Computed values

According to r²SCAN, Ba4TeSeH4 in Cmmm, no. 65 (remark: doubtful) has a hole effective mass m_h* harmonically averaged over directions of 1.751 m_0.

According to HISS, InAlSSe in Pm, no. 6 has a computed E_g (direct) of 2.379 eV.

At the HSE06 level, ordered Ta0.5Nb0.5Mo3 in P4/mmm, no. 123 shows a computed electronic band gap of 0.00 eV.

At the SOGGA level, TaPt2 in Cmcm, no. 63 shows a computed electronic band gap of 0.00 eV.

According to r²SCAN, NaPdPS4 in I4/mcm, no. 140 has a volume of 23.8 Å³/atom. Experimentally, it has a volume of 23.33 Å³/atom (diffraction).

At the PET-MAD-S 1.6 (machine-learned potential) level, Ag2NaInI4 in P2/m, no. 10 shows an isotropic shear modulus μ (Hill approximation) of 7.17 GPa, a Young's modulus E in the Hill approximation of 19.50 GPa, a ν_VRH of 0.361, a longitudinal wave speed c_L in a polycrystal of 2.471 km s⁻¹, a transverse acoustic velocity v_T in polycrystalline form of 1.153 km s⁻¹ and a θ_D from the mean sound velocity of 120.3 K.

At the PET-OMat-S (machine-learned potential) level, InGaCdO4 in Imma, no. 74 shows a directionally averaged lattice thermal conductivity κ_L at 300 K of 8.746 W/(m·K) and an isotopically pure lattice thermal conductivity κ_pure at 300 K, averaged over x, y and z of 8.821 W/(m·K).

According to rVV10, 3R-NbSe2 has a volume of 22.8 Å³/atom. Experiment gives it a volume of 21.62 Å³/atom (diffraction).

According to PBEsol, CuBS2 in I-42d, no. 122 has a volume of 13.8 Å³/atom.

At the r²SCAN level, ordered Ga0.75Al0.25P in P-4m2, no. 115 (constrained to the Ga3AlAs4 lattice) shows a mean nearest-neighbour distance of 2.454 Å and an average distance from the P site to its 4 nearest neighbors of 2.455 Å.

At the r²SCAN level, RuAsP in Pmn21, no. 31 (+1% equibiaxial strain in (001)) shows a strain energy E_s of 3.898 meV/atom and a half-trace of the in-plane stress tensor (compression negative) of 4.053 GPa.

According to PET-OMAD-S (machine-learned potential), Ta3Ga2B2 in Immm, no. 71 (remark: doubtful: the cell and its end members may not have kept one structure) has a mixing energy relative to Ta3B4 and Ta3Ga4 in the Immm structure of 202.1 meV/atom.

According to PBEsol, ScSeO3Cl in P21/m, no. 11 (remark: doubtful) has a hole effective mass m_h* harmonically averaged over directions of 1.786 m_0.

According to PBEsol, YNbO4 in Cmcm, no. 63 has an average electron effective mass of 0.90 m_0.

At the HSE06 level, LaPdMnGe2 in F222, no. 22 shows a net spin moment of 0.88 μ_B/atom.

According to PBEsol, Na2BeS2 in Ibam, no. 72 has an average electron effective mass of 0.31 m_0.

At the HISS level, RuRh2In2Ga in I4/mmm, no. 139 shows a volume of 15.2 Å³/atom.

According to HSE06, RbLi2F3 in Immm, no. 71 (constrained to the KLi2F3 lattice) has a computed electronic band gap of 9.90 eV.

According to SevenNet-0 (machine-learned potential), BaCaBeSb2 in Cmc21, no. 36 has an isotropic shear modulus μ (Hill approximation) of 16.22 GPa, a Young's modulus E in the Hill approximation of 42.74 GPa, a ν_VRH of 0.318, a longitudinal wave speed c_L in a polycrystal of 3.598 km s⁻¹, a transverse acoustic velocity v_T in polycrystalline form of 1.859 km s⁻¹ and a θ_D from the mean sound velocity of 198.5 K.

According to r²SCAN, CdInAlSe3Te in P1 has a hole effective mass m_h* harmonically averaged over directions of 0.352 m_0.

At the r²SCAN level, Cs2IF in P4/mmm, no. 123 shows a volume of 48.1 Å³/atom.

At the HSE06 level, RbK2ScCl6 in R-3 (+0.5% uniaxial strain along [11-20]) shows a computed electronic band gap of 5.85 eV.

At the PBEsol level, MgAu2ZnGa in P3m1, no. 156 shows a lowest optical phonon frequency at Γ (imaginary shown as negative) of 60.99 cm^-1.

At the HISS level, C40 VSi2 (+2% equibiaxial strain in (11-20)) shows a volume of 12.5 Å³/atom. Experimentally, unstrained VSi2 (P6422) has a volume of 12.82 Å³/atom (diffraction).

At the DD-r²SCANH+SOC level, LaBiO2Se in P21/m, no. 11 shows a computed electronic band gap of 3.10 eV.

At the MS-B86bl level, BaCaCu2Zn2 in P-3m1 shows an enthalpy of formation of -0.11 eV/atom.

At the PBEsol level, HfRuNiZn in Pmmm, no. 47 shows a volume of 14.1 Å³/atom.

At the LDA level, Ir2InSn in P4/mmm, no. 123 shows an enthalpy of formation of -0.07 eV/atom.

At the r²SCAN+D3(BJ) level, LaCu2Zn2 in I4/mmm shows a near-Fermi-level density of states (DOS, window half-width ≈ 0.2 eV) of 0.645 states/eV per atom.

At the MVS level, ordered NbS1.25Se0.75 in Cm, no. 8 (constrained to the Mo4S5Se3 lattice) shows a near-Fermi-level density of states (DOS, window half-width ≈ 0.4 eV) of 0.657 states/eV per atom.

According to r²SCAN, Cr2CSn in P63/mmc, no. 194 (remark: doubtful: the run may have ended in a false, metastable or unconverged electronic or spin state) has an enthalpy of formation of 0.10 eV/atom.

At the HSE12 level, Nb3Sn in Pm-3n (on the lattice of Mo3Sn) shows a computed electronic band gap of 0.00 eV. Measurements on unstrained Nb3Sn (A15, Pm-3n) find a band gap of 0 eV (a metal, no gap).